DFT results

cubic antiperovskite Ca3GeO (space group Pm-3m, No. 221), (001) plane strained biaxially by +3% / WC / E_strain 15.30 meV/atom / average in-plane normal stress (+ tensile, − compressive) 3.843 GPa
TaCo2Si2 (space group I4/mmm, No. 139), (100) plane strained biaxially by +1.2% / PET-OMat-S (machine-learned potential) / atomic volume 12.9 A^3/atom
Ti3TeSe (space group Cmcm, No. 63), in the unit cell of V3TeSe / rev-vdW-DF2 (remark: doubtful) / density of states within about 0.2 eV of the Fermi energy 0.649 states/eV per atom
Ca2CoCuN2 (space group Pmmm) / PET-OMat-S (machine-learned potential) / arithmetic mean of the Voigt and Reuss shear moduli 52.70 GPa / Hill-averaged Young's modulus 134.5 GPa / Hill-averaged Poisson ratio 0.276 / polycrystalline P-wave velocity 6.357 km/s / aggregate shear-wave velocity VS 3.535 km/s / elastic Debye temperature θD 473.8 K
UNa4O5 (space group I4/m, No. 87), ε_[001] = +2.25%, uniaxial / r2SCAN meta-GGA / lattice parameter a 7.432 Å / cell parameter along the c axis 4.737 Å / theoretical density 5.204 g/cm3 / average nearest-neighbor distance ⟨dNN⟩ 2.177 Å / smallest first-neighbour distance of oxygen 2.017 Å / maximum first-shell bond length around oxygen 2.368 Å [expt.: unstrained UNa4O5 (I4/m): a = 7.557, c = 4.641 Å]
Cu4Ge2Se3S3 (space group Pm, No. 6) / HSE06 hybrid DFT / density of states within about 0.4 eV of the Fermi energy 0.441 states/eV per atom
GaIn3P3As (space group Amm2, No. 38) / DFT (PBEsol) / atomic volume 24.6 A^3/atom
SrTaH7 (space group P21/m) / r2SCAN0 / calculated smallest direct gap 3.608 eV
Ti3SSe3Te2 (space group P3m1, No. 156), in the unit cell of Zr3SSe3Te2 / rev-vdW-DF2 / density of states within about 0.2 eV of the Fermi energy 0.508 states/eV per atom
ZnCdMg2S4 (space group P3m1, No. 156) / HSE06 hybrid DFT / theoretical density 3.250 g/cm3 / average nearest-neighbor distance ⟨dNN⟩ 2.426 Å / lattice parameter a 4.000 Å / cell parameter along the c axis 13.08 Å / mean Cd-site bond distance (CN = 4) 2.520 Å
GaMnO3 (space group P63/mmc, No. 194) / HSE06 hybrid DFT / largest atomic spin magnetic moment 4.043 μB
Sn3GaIn4Zr8 (space group I4/mmm, No. 139), in the unit cell of Zr8In4Al3Ga / r2SCAN meta-GGA / calculated bandgap 0.00 eV
Bi4La5As (space group Immm, No. 71) / DFT (PBEsol) / formation enthalpy -1.14 eV per atom
Nb5Te4 (space group I4/m, No. 87), (001) plane strained biaxially by -0.5% / DFT (PBEsol) / density of states within about 0.2 eV of the Fermi energy 0.596 states/eV per atom / E_strain 0.710 meV/atom / average in-plane normal stress (+ tensile, − compressive) -0.904 GPa
NiLaAs2 (space group P4/nmm, No. 129), (001) plane strained biaxially by +2% / optB88-vdW / density of states within about 0.2 eV of the Fermi energy 0.676 states/eV per atom
Sn2TaZrS8 (space group P2/m, No. 10) / DFT-LDA (remark: doubtful: it includes the strain energy of another functional's geometry) / formation enthalpy -1.07 eV per atom
GaNiCoTa (space group F-43m, No. 216) / DFT (PBEsol) / calculated bandgap 0.00 eV
Al3Pd2 (space group P63/mmc, No. 194) / rev-vdW-DF2 / atomic volume 17.3 A^3/atom
CaB4O7 (space group Cmcm, No. 63) / DFT (PBEsol) / minimum optical phonon frequency ω_min at the Γ point (imaginary modes negative) 192.4 cm-1 / average electronic part of the relative permittivity 3.165 / zero-frequency electronic refractive index (directional average) 1.779
Al3NiS6 (space group R-3), on the lattice of V3NiS6 / HSE06 hybrid DFT / calculated bandgap 0.00 eV
TiB3 (space group R-3m, No. 166) / DFT (PBEsol) / atomic volume 8.4 A^3/atom
InTiF6 (space group R-3, No. 148) / r2SCAN meta-GGA / atomic volume 14.0 A^3/atom
GdFeO3-type TiLaO3, ε_[001] = -1.6%, uniaxial / r2SCAN meta-GGA / lattice parameter a 5.656 Å / b lattice parameter 7.924 Å / cell parameter along the c axis 5.473 Å / theoretical density 6.358 g/cm3 / average nearest-neighbor distance ⟨dNN⟩ 2.100 Å / smallest first-neighbour distance of oxygen 2.008 Å [expt.: TiLaO3 (orthorhombic GdFeO3-type perovskite, Pnma): a = 5.607, b = 7.918, c = 5.625 Å (298 K, Pnma setting, diffraction, on the paper's own axes)]
LaFe2Si (space group P63/mmc) / WC / magnetic moment per atom 0.66 μB per atom